gold(I) chloride (Fm-3m) by DFT-PBEsol → DOS near EF (about ±0.2 eV) 0.333 states/eV per atom, mean carrier speed at the Fermi energy 3.847 10⁵ m/s
C2Ge2PbSi3 (Pm) by PET-OMat-S (machine-learned potential) → formation enthalpy 0.27 eV per atom
ordered AlP0.5As0.5 (Pmn2_1), in the Ga2PAs lattice by DFT-PBEsol (remark: without LO-TO splitting) → maximum zone-center phonon frequency (no LO-TO splitting) 427 1/cm
Ta3Ga2 intermetallic (P4/mbm) by rSCAN → DOS near EF (about ±0.2 eV) 0.306 states/eV per atom
GeMoSi3Ti3 (Pmm2), biaxial ε∥ = +0.8%, (100) plane by DFT-PBEsol → volume 14.6 A^3/atom
RuNi2 intermetallic (Amm2) by DFT (LDA) → theoretical density 10.79 g/cm³, average nearest-neighbor distance 2.475 Å, unit-cell edge length a 4.024 Å, cell parameter along the b axis 2.556 Å, cell length c 13.08 Å, mean bond length between the Ni site and its 12 nearest neighbours 2.509 Å
cesium oxide (R-3m), biaxially strained by -3% in the (0001) plane, cell otherwise fixed by HSE06@PBE → calculated min. direct gap 2.456 eV [experimental value: unstrained Cs2O (R-3m): smallest direct gap 2.2 eV (powder, 4.2 K, optical absorption)]
potassium titanium selenide KTiSe2 (R3m) by DFT-PBEsol → magnetic moment 0.22 μB per atom
scandium gallium oxide Sc3GaO6 (R3), in the In3GaO6 lattice by DFT (LDA) → average nearest-neighbor distance 2.043 Å, mean bond length between the Sc site and its 6 nearest neighbours 2.148 Å
zinc-blende FeN (F-43m), +2.4% biaxial strain in the (001) plane by DFT-PBEsol → volume 9.3 A^3/atom [experimental value: unstrained FeN (F-43m): volume 9.99 Å³/atom (diffraction)]
BiGeMgP (R3m), at 2 GPa by DFT-PBE → volume 25.1 A^3/atom
TiW3 (P2/m), -1.5% uniaxial strain along [001] by DFT (LDA) → unit-cell edge length a 2.742 Å, cell parameter along the b axis 4.416 Å, cell length c 5.076 Å, theoretical density 16.45 g/cm³, average nearest-neighbor distance 2.649 Å, min. Ti–1NN distance 2.662 Å
beryllium bromide (Ibam), -3.6% [001] uniaxial strain, lateral dimensions fixed by PBE+D3(BJ) → minimum optical phonon frequency ω_min at the Γ point (imaginary modes negative) 52.17 1/cm, average high-frequency dielectric constant 3.209, zero-frequency electronic refractive index (directional average) 1.792
Mg5In intermetallic (P-62m), -0.75% uniaxial strain parallel to [0001] by DFT (LDA) (remark: doubtful) → DOS near EF (about ±0.2 eV) 0.403 states/eV per atom
InGa2AlS6 (Cm) by DFT-PBE (remark: doubtful) → hole conductivity effective mass (directional harmonic mean) 1.069 m₀
W2TeO9 (Cmmm), +3% shear strain between [100] and [001] by SCAN → hole conductivity effective mass (directional harmonic mean) 1.769 m₀
Cd2HgSeTe2 (I-4m2) by PET-OMAD-S (machine-learned potential) → formation enthalpy -0.34 eV per atom
AsGaInP (P3m1), biaxial ε∥ = +1.2%, (0001) plane by DFT-PBEsol → minimum optical phonon frequency ω_min at the Γ point (imaginary modes negative) 50.68 1/cm
chromium iron arsenide CrFeAs2 (Pmc2_1) by SCAN (remark: doubtful: it includes the strain energy of another functional's geometry) → formation enthalpy -0.26 eV per atom
ordered Ta0.5Nb0.5N (Imm2) by DFT-PBE → formation enthalpy -1.14 eV per atom
In2Ga2AlP5 (R3m) by GFN1-xTB (tight binding) → volume 23.5 A^3/atom
titanium vanadium tungsten silicide Ti2VWSi8 (C222) by LAK → DOS near EF (about ±0.4 eV) 0.313 states/eV per atom
AlB2-type vanadium diboride, +1.6% uniaxial strain parallel to [1-100] by DFT-r2SCAN (remark: without LO-TO splitting) → maximum zone-center phonon frequency (no LO-TO splitting) 917 1/cm
CoNi2Sn6 intermetallic (Immm) by DFT-PBEsol → volume 19.5 A^3/atom
mercury thiogallate (Ama2) by DFT-r2SCAN → theoretical density 4.836 g/cm³, average nearest-neighbor distance 2.308 Å, unit-cell edge length a 7.767 Å, cell parameter along the b axis 7.804 Å, cell length c 10.61 Å [experimental value: HgGa2S4 (defect chalcopyrite, I-4): density 5 g/cm³]
CoCuMo2 intermetallic (P4/mmm) by LAK → DOS near EF (about ±0.2 eV) 0.894 states/eV per atom, mean carrier speed at the Fermi energy 3.743 10⁵ m/s
cadmium ferrite (CdFe2O4) by DFT-PBE (remark: not the ground state) → spin polarisation of the electronic states near the Fermi level -4.58 %, max. atomic spin moment ms 3.924 μ_B
distorted 1T-niobium ditelluride by PBE+D3(BJ) → volume 24.7 A^3/atom [experimental value: volume 26.20 Å³/atom (diffraction)]
Mg2Cu (Fddd), -2% uniaxial strain along [010] by DFT-PBEsol → volume 17.5 A^3/atom [experimental value: unstrained Mg2Cu (Fddd): volume 18.22 Å³/atom (diffraction)]
C6PbSi5 (P3m1) by GFN1-xTB (tight binding) → effective mass of electrons 0.71 m₀
barium lead oxide Ba4PbO5 (I4/mmm) by WC → volume 20.1 A^3/atom
GeNbSi3Ti (C2), +1% [100] uniaxial strain, lateral dimensions fixed by DFT-r2SCAN (remark: doubtful: it includes the strain energy of another functional's geometry) → E_strain -1.086 meV/atom